Computed values

As measured, CrCl3 (rhombohedral low-temperature phase, R-3) has a saturation moment per atom of 0.75 μB (in a saturating field, 2 K, magnetization). CrCl3 (Pm-3m) was studied in PBEsol+SOC (remark: not the ground state), where its magnetization M equals 0.8 μB/atom.
Co2NNiPt (P4/mmm) (pressure: 10 GPa) was studied in M06-SX, where its magnetization M equals 0.9 μB/atom.
Within WC, Fe4NbRh (F-43m) (++−− spin pattern) is found to have a magnetization M of 0.0 μB/atom.
CN2Ti3Zr3 (P31m) was studied in PBEsol, where its magnetization M equals 0.1 μB/atom.
Within HSEsol, Hf4CrC2N3 (I4mm) (on the lattice of Ti4CrC2N3) is found to have a magnetization M of 0.3 μB/atom.
GeMnO2 (Cmc2_1) ((010)-plane biaxial strain: -2%) was studied in r²SCAN+rVV10, where its magnetization M equals 0.0 μB/atom.
Within PBEsol+U, BaMn2O6Y (P4/mmm) is found to have a magnetization M of 0.7 μB/atom.
KPrS2 (R-3m) ((0001)-plane biaxial strain: -0.8%) was studied in vdW-DF2, where its magnetization M equals 0.5 μB/atom.
Within r²SCAN+SOC, AsCoFe (P4/nmm) is found to have a magnetization M of 0.8 μB/atom.
Co4Ga2NiRh (R-3m) was studied in PBEsol, where its magnetization M equals 0.7 μB/atom.
V2MnPd9 (P4/mmm) was studied in PBEsol+SOC, where its magnetization M equals 0.5 μB/atom.
Within HSE06, S8Se2Sn4V (P3m1) is found to have a magnetization M of 0.1 μB/atom.
HfPd2Co (P4/mmm) was studied in SCAN+rVV10, where its magnetization M equals 0.2 μB/atom.
Within MN15-L, Fe7Sn (I4/mmm) is found to have a magnetization M of 2.4 μB/atom.
La2CoCuO6 (R-3) was studied in HSE06, where its magnetization M equals 0.2 μB/atom.
Within LDA, NaBaVF6 (P312) (+0.5% biaxial strain in the (0001) plane) is found to have a magnetization M of 0.2 μB/atom.
Within r²SCAN, MnFe3Al2 (Cmmm) (at 8 GPa) is found to have a magnetization M of 1.0 μB/atom.
Within MS2, Ag3F7Ni2 (I4/mmm) (pressure: 16 GPa) is found to have a magnetization M of 0.3 μB/atom.
Within r²SCAN+rVV10, Nb2CoAl4 (Cm) (spins alternating (110) planes) is found to have a magnetization M of 0.0 μB/atom.
Co2FeNPt (P4/mmm) (biaxially strained by +2% in the (001) plane, cell otherwise fixed) was studied in r²SCAN-L, where its magnetization M equals 1.3 μB/atom.
Within HSE06, NiRh7Pd2 (C2) (+1.6% biaxial strain in the (001) plane, other dimensions held) is found to have a magnetization M of 1.2 μB/atom.
ordered PuAs0.75P0.25 (Pm-3m) ((001)-plane biaxial strain: +0.5%) was studied in MGGAC, where its magnetization M equals 2.5 μB/atom.
Within PBEsol, F6GeK2Mn (R-3) ((0001)-plane biaxial strain: -2%) is found to have a magnetization M of 0.5 μB/atom.
Ag6CrPd2 (C2/m) was studied in r²SCAN, where its magnetization M equals 0.5 μB/atom.
Within SCAN, FeLiMgO3 (Imm2) (ε_[001] = -1.5%, uniaxial) is found to have a magnetization M of 0.0 μB/atom.
Within PBEsol, Mn2Rh3Sb (P-3m1) ((0001)-plane biaxial strain: +1.5%) is found to have a magnetization M of 1.6 μB/atom.
Within rVV10, C7H7Cl2CuN7 (P-1) (at 3 GPa) is found to have a magnetization M of 0.0 μB/atom.
Experimentally, unstrained CoPt (P4/mmm) has a net moment of 1.2 μB/atom. L10 CoPt (P4/mmm) ([100]–[001] shear strain: +3.38%) was studied in SOGGA, where its magnetization M equals 1.1 μB/atom.
Within HSE06, Co3Fe (P4/mmm) (lattice fixed to that of FeRu3) is found to have a magnetization M of 1.3 μB/atom.
BrCl4Cs2IMo (I4mm) was studied in vdW-DF-C09, where its magnetization M equals 0.2 μB/atom.
Within PBEsol, Co3Ni5 (I-4m2) (on the lattice of Rh3Ni5) is found to have a magnetization M of 1.1 μB/atom.
Experimentally, VPt3 (I4/mmm) has a saturation moment per atom of 0.025 μB (4.2 K, high-field magnetization to 150 kOe). Within WC, D022 VPt3 (I4/mmm) is found to have a magnetization M of 0.1 μB/atom.